Computed values

PBEsol+D3(BJ) run on GaAl2P2Sb (#156) finished: mean atomic volume = 22.6 A^3/atom
PBE run on Pb2SnTiO6 (#99), -4.5% (001) biaxial strain finished: mean atomic volume = 14.8 A^3/atom
r2SCAN run on Pb3HfZr2O9 (#156) finished: mean atomic volume = 14.6 A^3/atom
PET-MAD-S 1.6+D3(BJ) (machine-learned potential) run on Ba2TiSnO6 (#123), +2.4% (001) biaxial strain finished: mean atomic volume = 13.8 A^3/atom
MACE-MPA-0 (machine-learned potential) run on MgCuAl4O8 (#216), uniaxial [001] strain of +1% finished: mean atomic volume = 9.8 A^3/atom
MACE-MPA-0 (machine-learned potential) run on MgCdZnO3 (#156), +0.5% (0001) biaxial strain finished: mean atomic volume = 13.8 A^3/atom
PBEsol run on KAl2Ga (#216) finished: mean atomic volume = 21.3 A^3/atom
PBE run on LaAuSn (P63mc) finished: mean atomic volume = 26.5 A^3/atom
PBE run on ZrTi3Ge4Si4 (#5), uniaxial [001] strain of +1% finished: mean atomic volume = 16.0 A^3/atom
MACE-MPA-0 (machine-learned potential) run on TlGaSeTe (#99) finished: mean atomic volume = 26.7 A^3/atom
PBEsol run on CuMnSb (#119), uniaxial [100] strain of -3% finished: mean atomic volume = 17.6 A^3/atom
r2SCAN run on Cu4Zn4AsP3 (P-43m) finished: mean atomic volume = 15.3 A^3/atom
SevenNet-0 (machine-learned potential) run on Mg2Cd2Zn3O7 (#160), -1.2% (0001) biaxial strain finished: mean atomic volume = 13.4 A^3/atom
RPBE run on WMo (Cmmm) finished: mean atomic volume = 16.1 A^3/atom
PBEsol run on K3NaTe2O6 (#147), -1.2% (0001) biaxial strain finished: mean atomic volume = 17.6 A^3/atom
PBE run on Ta2Ni3Ga (#194) finished: mean atomic volume = 13.5 A^3/atom
LDA run on InAlN2 (Pna21) finished: mean atomic volume = 12.5 A^3/atom
Stillinger-Weber (force field) run on Zn2STe (#156) finished: mean atomic volume = 24.3 A^3/atom
PBE run on RuIrSi4 (#123) finished: mean atomic volume = 15.4 A^3/atom
PET-OMat-S (machine-learned potential) run on LaBiFe2O6 (#123) finished: mean atomic volume = 12.3 A^3/atom
SevenNet-l3i5 (machine-learned potential) run on CdSiO3 (#12) finished: mean atomic volume = 11.0 A^3/atom [lab value: CdSiO3 (P21/c): volume 12.62 Å³/atom (293 K, diffraction)]
PBE run on HfZr4N5 (#166), +2% (0001) biaxial strain finished: mean atomic volume = 12.3 A^3/atom
PET-MAD-S 1.6 (machine-learned potential) run on ScGaAl2N4 (#111) finished: mean atomic volume = 11.6 A^3/atom
MACE-MPA-0 (machine-learned potential) run on B2 ScRu (Pm-3m) finished: mean atomic volume = 16.6 A^3/atom [lab value: volume 16.43 Å³/atom (diffraction)]